[PBEsol] CoNiSn4 in R-3m: atomic volume = 19.4 Å^3/atom
[EAM (force field)] Co2Pt2Ni7 in C2/m: atomic volume = 11.4 Å^3/atom
[r2SCAN] PtNiAl2 in Fm-3m: atomic volume = 13.2 Å^3/atom
[PBEsol] Pd3PtIn4 in Im-3m: atomic volume = 17.2 Å^3/atom
[HSE06] Ba2Ca2Bi2S in Fmmm: atomic volume = 36.5 Å^3/atom
[r2SCAN-L] PbAlO3 in Pm-3m: atomic volume = 10.9 Å^3/atom
[r2SCAN+rVV10] Pd4NiIn5 in P4/mmm: atomic volume = 16.7 Å^3/atom
[LDA] 1T-TiSe2: atomic volume = 20.0 Å^3/atom; vs expt.: volume 21.80 Å³/atom (diffraction)
[PBEsol] AgCuAl in I4mm: atomic volume = 14.2 Å^3/atom
[PET-MAD-S 1.6 (machine-learned potential)] ordered ZnS0.2Se0.8 in I-4: atomic volume = 22.1 Å^3/atom
[r2SCAN] Ni2CuAgIn2 in Amm2: atomic volume = 17.3 Å^3/atom
[SevenNet-0 (machine-learned potential)] Pd5Ni2 in I4/mmm: atomic volume = 14.1 Å^3/atom
[PBEsol] NiIn6 in P4/mmm: atomic volume = 22.8 Å^3/atom
[r2SCAN] ordered CuTe0.375Se0.125S0.5 in P1: atomic volume = 20.1 Å^3/atom
[PBEsol] Ni3Co2Pt in Pm: atomic volume = 11.3 Å^3/atom
[HSEsol] Zr3Fe4In in C2/m: atomic volume = 14.9 Å^3/atom